Computed values

monoclinic HN5Sc2Ti2 (C2) / HSE06 / calculated direct gap Eg^dir 2.46 eV / crystallographic density Dx 4.13 g/cc / E_compound − E_competing phases 88 meV atom⁻¹
K2TaNbO6 (P4mm) / HSE06 / calculated direct gap Eg^dir 3.23 eV / bandgap calculated with spin–orbit coupling (SOC) 3.18 eV [experiment: KTa0.5Nb0.5O3 (alloy): band gap = 3.6 eV]
orthorhombic F4FrPr (Pnma) / HSE06 (remark: 4f levels left out) / calculated direct gap Eg^dir 8.34 eV
trigonal AgAsBr5Ca2Y (P3m1) / HSE06 / calculated direct gap Eg^dir 1.61 eV / bandgap calculated with spin–orbit coupling (SOC) 1.11 eV
rhombohedral O2TlY (R-3m) / HSE06 / calculated direct gap Eg^dir 2.42 eV
tetragonal I7In2K2RbTl2 (I4/mmm) / HSE06 / calculated direct gap Eg^dir 2.59 eV / bandgap calculated with spin–orbit coupling (SOC) 2.30 eV / crystallographic density Dx 4.40 g/cc / E_compound − E_competing phases 7 meV atom⁻¹
orthorhombic As2Ba2FGa (Ibam) / HSE06+D3 / calculated direct gap Eg^dir 1.28 eV / bandgap calculated with spin–orbit coupling (SOC) 1.28 eV / crystallographic density Dx 5.37 g/cc / E_compound − E_competing phases 54 meV atom⁻¹
cubic Bi5Lu3O12 (I-43m) / HSE06 / calculated direct gap Eg^dir 3.87 eV
orthorhombic O6Sn2Zr (Pbcn) / HSE06 / calculated direct gap Eg^dir 4.33 eV
tetragonal Mg2MoO4 (P4_122) / r2SCAN+U / calculated direct gap Eg^dir 1.79 eV
cubic germanium monosulfide (P2_13) / r2SCAN / calculated direct gap Eg^dir 2.27 eV [experiment: GeS (Pnma): smallest direct gap = 1.7 eV (single crystal, 20 K, photoreflectance)]
VS2 (P-62c) / HSE06 / calculated direct gap Eg^dir 1.03 eV